compound  symmetry  system  method  remark  result  measured
O6 Pb1 Sn2 Sr1  P4/mmm  -  PBEsol  -  formation energy -1.88 eV/atom  -
Ga1 K1 Se2  I-42d  -  PBEsol  -  low-frequency dielectric constant 11.1  -
hexagonal diamond Si  -  -1% isotropic strain within the (10-10) plane  SCC-DFTB (tight binding)  without LO-TO splitting  top zone-centre optical mode 512 cm-1  unstrained Si (4-layer polytype, P63/mmc): highest zone-centre phonon 516 cm⁻¹ (powder, Raman at room temperature)
Ta2WSi6  C222  -  LAK  doubtful: it includes the strain energy of another functional's geometry  formation energy -0.27 eV/atom  -